Computed values

| compound | symmetry | theory | volume [Å³/atom] | measured |
|---|---|---|---|---|
| FeO | I41/a | r2SCAN+U | 10.3 | FeO (R-3m): volume 10.04 Å³/atom (12 K, diffraction) |
| Cs3SrTlPb3 | C2/m, #12 | DFT (r2SCAN) | 48.1 | - |
| LiLaTc2O6 | Pmc21, #26 | DFT (r2SCAN) | 11.8 | - |
| BaCd2As2 | I4/mmm, #139 | hybrid DFT (HSE06) | 26.6 | - |
| Ca4FeO5 | R-3m | r2SCAN+U | 12.9 | - |
| Pb2TeI2 | R-3m, #166 | rev-vdW-DF2 | 39.4 | - |
| VFe2Ni | F-43m, #216 | DFT (r2SCAN) | 11.9 | - |
| AgHg4O4F | C2/c, #15 | r2SCAN+rVV10 | 15.6 | - |